DFT results

According to r2SCAN meta-GGA, C15 ScAl2 [Fd-3m] has a mass per unit volume of 3.047 g/cc, a mean nearest-neighbor separation of 2.825 Å, an a of 7.555 Å and an average distance between Sc and its 16 nearest neighbours of 3.167 Å. Measurements on it find a density of 3.017 g/cm³ (X-ray density) and a = 7.58 Å (powder XRD).
At the r2SCAN meta-GGA level, Zr2Al3 [Fdd2] shows an electronic density of states near the Fermi level (within about 0.4 eV) of 0.534 states/eV per atom.
At the DFT (PBEsol) level, TlRbLi2TeSe [Pmm2, orthorhombic] (3 + 3 superlattice) shows a calculated band gap E_g of 1.35 eV.
At the DFT (PBEsol) level, Ti6NiPt [Pm-3, cubic] (1 + 1 superlattice) shows an E_form of -0.44 eV atom⁻¹.
According to DFT (PBEsol), CeCuOS [P4/nmm, tetragonal] has a highest spin moment of any atom of 0.854 μB, an electronic density of states near the Fermi level (within about 0.4 eV) of 1.817 states/eV per atom and a spin polarization near the Fermi level of 73.98 %.
According to DFT (PBEsol), Ag2AuIn [P3m1] has an E_form of -0.01 eV atom⁻¹.
At the HSE06 hybrid DFT level, AlS [I4/mmm, tetragonal] shows an E_form of -0.79 eV atom⁻¹.
At the HSE06+BSE level, RbCN [R3m, rhombohedral] shows a median energy of optical transitions of 9.576 eV.
According to PET-OMAD-S (machine-learned potential), Y3PSb2 [I4/mmm, tetragonal] has a volume per atom of 26.4 Å3/atom.
At the HSE06 hybrid DFT level, HfTiNb4 [C2/m, monoclinic] (2 + 2 superlattice) (remark: doubtful: this method may have relaxed the cell to another structure than the given one) shows a volume per atom of 18.5 Å3/atom.
At the PET-OMat-S (machine-learned potential) level, CoNiFeCu [Pmm2, orthorhombic] (1 + 1 superlattice) shows an incompressibility of 165 GPa.
At the DFT (PBEsol) level, LiHg2InS4 [I-4, tetragonal] shows a hole effective mass (harmonic mean over directions) of 0.343 m0.
At the HSEsol+SOC level, Sc2TaNbN4 [R3m] (1 + 1 superlattice) shows a calculated band gap E_g of 0.39 eV.
At the MS0 level, β-cristobalite SiO2 [I-42d, tetragonal] shows an electron effective mass m* of 0.56 m0. Experimentally, SiO2 (amorphous) has an electron mass of 0.5 m_e (film, tunnelling effective mass, thermally grown thin oxide, Fowler-Nordheim tunnelling).
At the mBEEF level, Ag4InGa [Amm2, orthorhombic] (1 + 1 superlattice) shows a calculated band gap E_g of 0.00 eV.
According to r2SCAN meta-GGA, In2SeS [Pmn21, orthorhombic] (2 + 2 superlattice) has an E_form of -0.67 eV atom⁻¹.
At the HSE06 hybrid DFT level, Mg4Ag6InHg [P2/m, monoclinic] (1 + 1 superlattice) shows a calculated band gap E_g of 0.00 eV.
At the GLLB-SC level, Mg2Zn2SSe3 [Cm, monoclinic] shows an electron effective mass m* of 0.17 m0.
At the r2SCAN+rVV10 level, CsTlPdSe2 [Imm2, orthorhombic] shows an E_form of -0.73 eV atom⁻¹.
At the DFT (PBEsol) level, Y3CdN [P4/mmm, tetragonal] shows an electronic density of states near the Fermi level (within about 0.4 eV) of 0.956 states/eV per atom.
According to SevenNet-0 (machine-learned potential), Pd5Ru [Cmmm, orthorhombic] has a Hill shear modulus of 43.56 GPa, an E_VRH of 121.1 GPa, a highest Γ-point phonon frequency of the simulation cell of 184.4 cm⁻¹, a Poisson's ratio ν_H in the Hill approximation of 0.390, a polycrystalline longitudinal elastic wave velocity v_l of 4.589 km s⁻¹ and an aggregate shear-wave velocity V_S of 1.947 km s⁻¹.
At the evGW@r2SCAN level, WMoAs2Br2 [P3m1, trigonal] shows a calculated band gap E_g of 0.96 eV.
At the mBJ level, Sr4CuAuBi2 [P4/mmm] (1 + 1 superlattice) (remark: doubtful: the gap is so narrow that the bands may be crossed or inverted) shows a calculated band gap E_g of 0.13 eV.
According to HSE06 hybrid DFT, Zn2In2As2SeS [Pm, monoclinic] (1 + 1 superlattice) has a calculated band gap E_g of 0.94 eV.